Experimentally, unstrained CuCl (F-43m) has a highest zone-centre phonon of 166 cm⁻¹ (4.2 K, inelastic neutron scattering). When wurtzite CuCl (+1% (0001) biaxial strain) is calculated with revPBE (remark: without LO-TO splitting), the highest phonon wavenumber at q = 0 (without LO–TO splitting) is 223 cm^-1.